- orthorhombic CoIr₃ (Imm2): PBE volume 14 Å³/atom
- monoclinic B₄In₂Mn₃V (Cm): SevenNet-0 (machine-learned potential) volume 11 Å³/atom
- Ga2Al2PNSb2 (P2): PBEsol volume 21 Å³/atom
- monoclinic BiGaO₃ (C2/m): MACE-MPA-0+D3(BJ) (machine-learned potential) volume 14 Å³/atom
- monoclinic Lu₄OS₅ (C2): PBEsol volume 21 Å³/atom
- In2SbP (P-4m2): r2SCAN volume 30 Å³/atom
- monoclinic Al₃As₄Ga₃Sb₂ (Cm): PBE volume 26 Å³/atom
- Hg2Zn3Te3Se2 (Cm): Stillinger-Weber (force field) volume 28 Å³/atom
- In4Se3S (C2/m): r2SCAN+D3(BJ) volume 29 Å³/atom
- SnGe (Imm2): PBE volume 30 Å³/atom
- orthorhombic CHf₃N₂ (Immm): PET-MAD-S 1.6 (machine-learned potential) volume 12 Å³/atom
- orthorhombic MgO₄Zn₃ (Amm2): PW91 volume 13 Å³/atom
- monoclinic AgCu₂Pd₃Sn₂ (Pm): PBE volume 16 Å³/atom
- CoPdSi2 (P21): SevenNet-0 (machine-learned potential) volume 13 Å³/atom
- tetragonal tungsten disilicide (I4/mmm): PBEsol volume 13 Å³/atom; vs experimental value: volume 13.48 Å³/atom (diffraction)
- L11 CuNi (R-3m): LDA volume 10 Å³/atom